TiMgN₂ (space group No. 59) was studied in r2SCAN meta-GGA, where its magnetic moment equals 0.0 Bohr magnetons per atom.
Within r2SCAN+rVV10, ZnSb₂ (space group No. 20) is found to have an electric field gradient Vzz at the Sb site of -31.95 10²¹ V/m², an EFG asymmetry parameter η at Sb of 0.57 and a position of the highest-frequency Sb-121 NQR line of 119.1 MHz.
Within r2SCAN meta-GGA, Ta₃MgH₄ (space group No. 12) is found to have a calculated E_gap of 0.0 eV.
Within r2SCAN meta-GGA, Al₃Au₂CuHf₃ (space group No. 189) is found to have a magnetic moment of 0.0 Bohr magnetons per atom.
Within HSE06 hybrid DFT, SnHgNa₂Te₄ (space group No. 121) is found to have a calculated E_gap of 0.7 eV.
Within r2SCAN meta-GGA, Ta₂N₃ (space group No. 115) is found to have a lowest principal plasma energy of 2.09 eV, a flat-surface absorptance averaged over the solar spectrum of 60 %, a quasi-static Q_LSPR (−ε1/ε2) at 633 nm of 0.00 and an optical reflectance for 633 nm light of 29 %.
Within r2SCAN meta-GGA, ThCu₂K₂S₄ (space group No. 12) is found to have a magnetic moment of 0.0 Bohr magnetons per atom.
Within r2SCAN meta-GGA, ZrBeSi (space group P-6m2) is found to have a V/N of 15 Å^3/atom.
Zr₂Ca₂S₅ (space group No. 164) was studied in r2SCAN meta-GGA, where its density equals 3.57 g/cm3, its formation energy with respect to competing phases equals 136 meV atom⁻¹, its cohesive energy (E_coh) equals 5.36 eV per atom and its density of states at the Fermi energy equals 0.51 per eV per atom.
Mo₂CF₂ (space group No. 164) was studied in vdW-DF-cx, where its calculated E_gap equals 0.2 eV.
Within HSE06 hybrid DFT, zinc-blende AlAs (space group F-43m) is found to have a calculated smallest direct gap of 2.87 eV. As measured, AlAs (F-43m) has a smallest direct gap of 3.02 eV (300 K).
Within r2SCAN meta-GGA, MgBa₂H₆ (space group No. 164) is found to have a maximum eigenvalue of the hole effective-mass tensor of 1.75 m_e, a hole density-of-states effective mass of 3.95 m_e, a separation ΔE between the top valence band and the next lower band at the hole band edge of 0.45 eV, a smallest energy separation to the next band among states near the valence band maximum of 0.00 eV, a ratio of the larger to the smaller of the average electron and hole effective masses of 2.51 and a mean effective mass m* of the heavier charge carrier of 1.05 m_e.
Zr4Nb5WAl2 (space group Amm2) was studied in r2SCAN meta-GGA, where its V/N equals 19 Å^3/atom.
L11 CuPt (space group No. 166) was studied in r2SCAN meta-GGA, where its V/N equals 14 Å^3/atom.
MoMgSr₂O₆ (space group No. 87) was studied in HSE06 hybrid DFT, where its calculated smallest direct gap equals 3.56 eV. Measurements on MoMgSr2O6 (I4/m) find a band gap of 2.7 eV (powder, diffuse reflectance).
Within r2SCAN+rVV10, Li₁₃P₄NO₁₅ (space group No. 6) is found to have a magnetic moment of 0.0 Bohr magnetons per atom.